Computed values

compound; symmetry; system; functional; remark; calculated smallest direct gap [eV]; experiment
Ca2MgWO6; Fm-3m; -; DFT-HSE06; -; 4.108; -
AgCuS; Cmcm; -; MS2; -; 0.448; AgCuS (room-temperature orthorhombic (beta), Cmc21): band gap 0.9 eV (optical diffuse reflectance)
Zr2N2ClBr; Pmm2; -; PBEsol0; -; 3.534; -
CsCl-type RbI; Pm-3m; -; GW (G₀W₀@LDA); -; 5.464; RbI (rocksalt, Fm-3m): band gap 6.1 eV
Be3ZnO4; Amm2; uniaxial [010] strain of +0.75%; GW (G₀W₀@PBE); -; 5.886; -
NaYGe2O6; P4/mmm; -; HSE06@PBE; -; 3.595; -
cubic BaTiO3; Pm-3m; +5.4% shear strain between [001] and [110]; GW (G₀W₀@PBE); -; 2.872; unstrained BaTiO3 (Pm-3m): band gap 3.41 eV (thermal gap from high-temperature equilibrium conductivity (above 600 C), conductivity minimum vs PO2)
cubic perovskite CsHgF3; -; -; HSE06@PBE; -; 4.677; -
cubic double perovskite Sr2ZnMoO6; -; (110)-plane biaxial strain: -3%; DFT (LDA); -; 2.256; -
cubic AgMgF3; -; -; GW (G₀W₀@PBE); -; 5.778; -
W3MoS8; Imm2; biaxially strained by +2% in the (010) plane, cell otherwise fixed; DFT-PBE; -; 1.449; Mo0.25W0.75S2 (alloy, P63/mmc): band gap 2.27 eV (1 layer, 300 K, scanning tunnelling spectroscopy)
MoW2O9; Cmmm; -; r²SCAN+rVV10; -; 1.339; -
Ga2AlN3; P6_3mc; -; RPBE+D3; -; 2.450; Ga2AlN3 (alloy, P63mc): band gap 4.09 eV (film, photoluminescence peak)
GaIn3N4; P3m1; -; DFT-r2SCAN; -; 0.167; -
MgZnO2; Pmn2_1; -; DFT-PBE; -; 1.794; MgZnO2 (alloy, P63mc): band gap 4.5 eV (film)
ScBiO2Se; I4mm; -; DFT-PBEsol; -; 1.979; -
ZnSiN2; P3m1; (11-20)-plane biaxial strain: +3%; HSE06@PBE; -; 1.659; -
Lu3GaO6; R3; on the lattice of In3GaO6; DFT-PBE; -; 4.249; -
TaNbO5; Pm; uniaxial [001] strain of +2%; GLLB-SC; -; 4.706; -
InGa2PAs2; P3m1; uniaxial [11-20] strain of +2%; DFT-HSE06; doubtful: the step to a band edge, which was taken from another method's bands, may not hold here; 0.384; -
TiSTe; -; sheet, on the lattice of HfSTe; DFT-r2SCAN; -; 0.360; -
Sn2SSe3; -; sheet; DFT (LDA); -; 0.796; -
Ca2TiSiO6; Fm-3m; +4.5% biaxial strain in the (001) plane; r²SCANh; -; 3.430; -
BC2N; P222_1; biaxially strained by -2.4% in the (010) plane, cell otherwise fixed; PBE0; -; 4.149; -
LuSc2AlN4; I4/mmm; pressure: 6 GPa; DFT-HSE06; -; 1.238; -
KNaMgF4; I4mm; -3.6% biaxial strain in the (001) plane, other dimensions held; revPBE+D3(BJ); -; 7.105; -
BaTiO2S; Pmm2; -; PBE0; -; 3.225; -
HfPtS4; P2/m; -; DFT-PBE; -; 0.901; -
Ca3Zn2CdS3Se3; P31m; -; HSE06@PBE; -; 2.421; -
La2YAlO6; P-6m2; on the lattice of La2ScAlO6; PBEsol0; -; 6.046; -
ScAlO3; R3c; -; DFT-PBE; -; 4.814; -
Ga4TeSeS2; P3m1; -1.2% biaxial strain in the (0001) plane; PBEsol0; -; 1.647; -